Simulation summary

Crystal; Symmetry; experiment; Method; Volume [Å³ per atom]
Pb3Sn2SeTe4; Imm2; -; CHGNet 0.3.0 (machine-learned potential); 33
ScIn₂GaN₄; Cm; -; PBEsol; 11
C15 TiCo2; Fd-3m; volume = 12.55 Å³/atom (diffraction); PBEsol; 12
Li₃PO₄; I4̄2m; Li3PO4 (Pnma): volume = 9.85 Å³/atom (diffraction); MACE-MPA-0 (machine-learned potential); 10